According to r2SCAN+rVV10, RbTlO₂ in P6₃/mmc, #194 has a volume of 16.5 Å³/atom.
According to r2SCAN meta-GGA, LiBe₂AlO₄ in R3̄m, #166 has a volume of 7.5 Å³/atom.
At the r2SCAN meta-GGA level, Li₂HfN₂ in P3̄m1, #164 shows a volume of 9.9 Å³/atom.
At the r2SCAN meta-GGA level, HgMoO₄ in C2/c, #15 shows a volume of 13.8 Å³/atom. As measured, it has a volume of 13.58 Å³/atom (diffraction).
At the DFT (PBE) level, BaLa₄Y₅ in P6̄m2, #187 shows a volume of 36.1 Å³/atom.
At the r2SCAN meta-GGA level, zircon-type HfSiO₄ shows a volume of 10.8 Å³/atom. Experimentally, it has a volume of 10.73 Å³/atom (diffraction).
According to r2SCAN meta-GGA, CaNdNi₂ in Pmma, #51 has a volume of 21.5 Å³/atom.
At the r2SCAN meta-GGA level, K2Hg(SeO3)2 in R-3m shows a volume of 16.5 Å³/atom.
At the r2SCAN meta-GGA level, DyMnSi in Pnma (no spin) shows a volume of 17.1 Å³/atom.
According to HSE06+D3, Cs₂S in P3̄m1, #164 has a volume of 42.5 Å³/atom. When Cs2S (Pnma) is measured, the volume is 39.93 Å³/atom (diffraction).
At the r2SCAN meta-GGA level, ZrAlSi in I41/amd shows a volume of 17.5 Å³/atom.
At the r2SCAN+rVV10 level, Rb2LiTlCl6 in Fm-3m shows a volume of 26.4 Å³/atom.